Computed values

Q: What does DFT-LDA give for rhombohedral AlGa5N6 (space group R3, #146)?
A: The volume is 10.9 Å³ per atom.

Task: estimate the DFT-LDA result for Ca2CdO3 (space group P-3m1).
Answer: volume 12.9 Å³ per atom

Q: What does HISS+SOC give for orthorhombic PbSn3Se4 (space group Cmmm, #65)?
A: The volume is 27.4 Å³ per atom.

Q: What does r2SCAN meta-GGA give for trigonal CsIrS2 (space group P-3m1, #164)?
A: The volume is 22.8 Å³ per atom.

Q: What does PET-OMat-S+D3(BJ) (machine-learned potential) give for gray elemental selenium (+3% biaxial strain in the (0001) plane)?
A: The volume is 26.4 Å³ per atom.
In the lab, unstrained Se (P3121) shows a volume of 26.10 Å³/atom (diffraction).

Task: estimate the r2SCAN meta-GGA result for trigonal Hg3Be3Se4Te2 (space group P3m1, #156).
Answer: volume 24.8 Å³ per atom

Task: estimate the DFT-LDA result for Cu2ZnSnS4 (space group I-4) (+3.6% biaxial strain in the (001) plane).
Answer: volume 19.3 Å³ per atom
In experiments on unstrained Cu2ZnSnS4 (I-4), the volume is 20.02 Å³/atom (293 K, diffraction).

Q: What does DFT-LDA give for tetragonal ordered WGe0.5Si1.5 (space group P4mm, #99)?
A: The volume is 13.6 Å³ per atom.

Q: What does DFT (PBEsol) give for tetragonal SrScSb (space group I4/mmm, #139)?
A: The volume is 29.2 Å³ per atom.

Q: What does DFT (PBEsol) give for 8H-zinc(II) sulfide (space group P6_3mc, #186) (-2.4% biaxial strain in the (10-10) plane)?
A: The volume is 18.7 Å³ per atom.
In the lab, unstrained ZnS (8-layer polytype, P63mc) shows a volume of 19.71 Å³/atom (diffraction).

Task: estimate the bond-order (force field) result for trigonal Cd3Se2Te (space group P3m1, #156) (+1.5% biaxial strain in the (0001) plane).
Answer: volume 30.1 Å³ per atom

Task: estimate the r2SCAN meta-GGA result for monoclinic Cu2Al2SeSTe2 (space group C2, #5).
Answer: volume 23.5 Å³ per atom

Q: What does HSE06 hybrid DFT give for hexagonal TiAs (titanium monoarsenide) (space group P-6m2, #187) (-3% biaxial strain in the (0001) plane)?
A: The volume is 16.6 Å³ per atom.

Task: estimate the r2SCAN meta-GGA result for orthorhombic SrMgPdGe2 (space group F222, #22).
Answer: volume 20.8 Å³ per atom

Task: estimate the r2SCAN+D3(BJ)+SOC result for Hg4S3Te (space group Amm2).
Answer: volume 27.5 Å³ per atom

Q: What does r2SCAN meta-GGA give for hexagonal GaBr2I (space group P6_3/mmc, #194) (-1.5% biaxial strain in the (11-20) plane)?
A: The volume is 41.2 Å³ per atom.